Simulation summary

crystal; space group; system; method; result; experiment
AlB2-type zirconium boride; -; uniaxially strained by -0.8% along [11-20]; PBEsol; intrinsic resistivity at 300 K 4.7 μΩ-cm; unstrained ZrB2 (AlB2 type, P6/mmm): resistivity 9.2 μΩ cm (293 K)
fcc iridium; Fm-3m; -; TPSS; cell volume per atom 14.3 Å^3/atom; volume 14.15 Å³/atom (diffraction)
HgSSe2Zn2; I-4m2; -; PET-OMat-S (machine-learned potential); "C44 34.07 GPa; ν (Hill average) 0.308; aggregate compressional wave velocity VP 3.823 km s⁻¹; S-wave velocity of the polycrystalline material 2.014 km s⁻¹; ΘD (elastic) 230.5 K"; -
rock-salt NaCl; -; -; GW (G0W0 from LDA); calculated direct gap Eg,dir 8.079 eV; band gap 8.5 eV (rock-salt, approximate)
TaWMo; P3m1; -; optB88-vdW; E_form -0.10 eV per atom; -
NbRuRhGa; P4mm; -; PBE; calculated bandgap energy 0.00 eV; -
LuRu2Ti; Fm-3m; -; PET-OMAD-S (machine-learned potential); "Voigt–Reuss–Hill shear modulus 60.31 GPa; Hill Young's modulus EH 161.6 GPa; max. Γ phonon freq. (computed cell) 197.5 cm-1; mixing energy relative to LuRu and TiRu in the Pm-3m structure 77.50 meV/atom; ν (Hill average) 0.339; aggregate compressional wave velocity VP 4.717 km s⁻¹"; -
LiS2Y; R-3m; -; LDA; harmonic mean of the directional hole effective masses 0.827 m_0; -